Computed values

DFT-r2SCAN gives Mn3ZnN antiperovskite a largest atomic moment of 3.02 μB, a magnetisation of 0.00 T, a size of the spin polarisation at Fermi level of 0.00 % and a lead of parallel spins over the best other order of -23 meV per magnetic atom. Experiment gives it an ordered moment of 0.617 μB (cubic, for Mn, 4.2 K, Mn I site). DFT-r2SCAN gives MnFeB3 (Cmcm, #63) a largest atomic moment of 2.59 μB, a magnetisation of 0.00 T, a size of the spin polarisation at Fermi level of 0.00 % and a lead of parallel spins over the best other order of -77 meV per magnetic atom. r2SCAN+U predicts that LaMoO3 (Pnma, #62) has a largest atomic moment of 1.67 μB, a magnetisation of 0.00 T and a lead of parallel spins over the best other order of -89 meV per magnetic atom. DFT-r2SCAN predicts that DyFe4Al8 (I4/mmm, #139) (remark: 4f moments left out) has a largest atomic moment of 1.99 μB, a magnetisation of 0.43 T, a size of the spin polarisation at Fermi level of 46 % and a lead of parallel spins over the best other order of 5 meV per magnetic atom. DFT-r2SCAN predicts that ZrFe5Si3 (P63/m) (remark: the magnetic order is undecided) has a largest atomic moment of 2.70 μB, a magnetisation of 0.25 T, a size of the spin polarisation at Fermi level of 14 % and a lead of parallel spins over the best other order of -1 meV per magnetic atom. DFT-r2SCAN predicts that α-MnS has a largest atomic moment of 4.30 μB, a magnetisation of 0.00 T and a lead of parallel spins over the best other order of -116 meV per magnetic atom. Experimentally, it has an ordered moment of 5 μB (α, for Mn, 4.2 K). r2SCAN+U gives CoPt3O6 (Cmmm) a largest atomic moment of 2.66 μB, a magnetisation of 0.00 T and a lead of parallel spins over the best other order of -4 meV per magnetic atom. DFT-r2SCAN gives PaPd2Sn (Fm-3m) a largest atomic moment of 0.60 μB, a magnetisation of 0.11 T, a size of the spin polarisation at Fermi level of 12 % and a lead of parallel spins over the best other order of 16 meV per magnetic atom. r2SCAN+U gives ZnMnTi2O6 (R3, #146) a largest atomic moment of 4.15 μB, a magnetisation of 0.00 T and a lead of parallel spins over the best other order of -2 meV per magnetic atom. DFT-r2SCAN gives Er6MnTe2 (P-62m, #189) (remark: 4f moments left out) a largest atomic moment of 3.38 μB, a magnetisation of 0.05 T, a size of the spin polarisation at Fermi level of 23 % and a lead of parallel spins over the best other order of 42 meV per magnetic atom. r2SCAN+U gives grattarolaite (Fe3O3(PO4)) a largest atomic moment of 3.85 μB, a magnetisation of 0.00 T and a lead of parallel spins over the best other order of -171 meV per magnetic atom. Experimentally, it has an ordered moment of 4.3 μB (rhombohedral, non-centrosymmetric, powder, for Fe). r2SCAN+U+rVV10 gives Ba2La4CuPtO10 (Cmmm) (remark: the magnetic order is undecided) a largest atomic moment of 0.63 μB, a magnetisation of 0.04 T and a lead of parallel spins over the best other order of 0.0 meV per magnetic atom. DFT-r2SCAN predicts that Mn2Fe5Al (P4/mmm) has a largest atomic moment of 3.72 μB, a magnetisation of 1.30 T and a size of the spin polarisation at Fermi level of 61 %. DFT-r2SCAN gives LaMn2Ge2 (I4/mmm, #139) a largest atomic moment of 3.72 μB, a magnetisation of 0.00 T, a size of the spin polarisation at Fermi level of 0.00 % and a lead of parallel spins over the best other order of -113 meV per magnetic atom. Experimentally, it has an ordered moment of 3 μB (for Mn, 2 K, neutron diffraction) and a saturation moment per atom of 0.62 μB (single crystal, 0 K, magnetization). DFT-r2SCAN predicts that Co2Al (P-3m1) has a largest atomic moment of 2.23 μB, a magnetisation of 0.97 T, a size of the spin polarisation at Fermi level of 22 % and a lead of parallel spins over the best other order of 59 meV per magnetic atom. DFT-r2SCAN gives Cr5S8 (C2/m) (remark: the magnetic order is undecided) a largest atomic moment of 2.60 μB, a magnetisation of 0.41 T, a size of the spin polarisation at Fermi level of 99 % and a lead of parallel spins over the best other order of 0.0 meV per magnetic atom. DFT-r2SCAN predicts that Mn4Fe2Ga3 (I4/mmm, #139) has a largest atomic moment of 3.51 μB, a magnetisation of 0.00 T, a size of the spin polarisation at Fermi level of 0.00 % and a lead of parallel spins over the best other order of -19 meV per magnetic atom. DFT-r2SCAN predicts that Mg3MnTe4 (P-4m2, #115) has a largest atomic moment of 4.39 μB, a magnetisation of 0.00 T and a lead of parallel spins over the best other order of -49 meV per magnetic atom. DFT-r2SCAN gives K6MnS4 (P63mc, #186) a largest atomic moment of 4.21 μB, a magnetisation of 0.00 T and a lead of parallel spins over the best other order of -1 meV per magnetic atom. DFT-r2SCAN gives Ti3SnN (Pm-3m, #221) a largest atomic moment of 0.58 μB, a magnetisation of 0.45 T, a size of the spin polarisation at Fermi level of 30 % and a lead of parallel spins over the best other order of 14 meV per magnetic atom. DFT-r2SCAN predicts that Sr3Ni7N4 (Immm, #71) (remark: the magnetic order is undecided) has a largest atomic moment of 0.58 μB, a magnetisation of 0.10 T and a size of the spin polarisation at Fermi level of 32 %. r2SCAN+rVV10 gives Zn3MnS4 (I-42m, #121) a largest atomic moment of 4.17 μB, a magnetisation of 0.00 T and a lead of parallel spins over the best other order of -7 meV per magnetic atom. DFT-r2SCAN gives EuZnSi (P63/mmc) a largest atomic moment of 6.80 μB, a magnetisation of 1.24 T, a size of the spin polarisation at Fermi level of 93 % and a lead of parallel spins over the best other order of 37 meV per magnetic atom. DFT-r2SCAN gives V2Cr2C3 (Cmcm) (remark: the magnetic order is undecided) a largest atomic moment of 1.70 μB, a magnetisation of 0.00 T and a size of the spin polarisation at Fermi level of 0.00 %.